How well do first-principles methods describe KTb(C2O4)(SO4)·H2O (P21/c)?

### Volume
| source | value | notes |
|---|---|---|
| r2SCAN+rVV10 | 11.49 Å³/atom | calculated |
| measured | 11.68 Å³/atom | 113 K, diffraction |
| measured | 12.00 Å³/atom | 173 K, diffraction |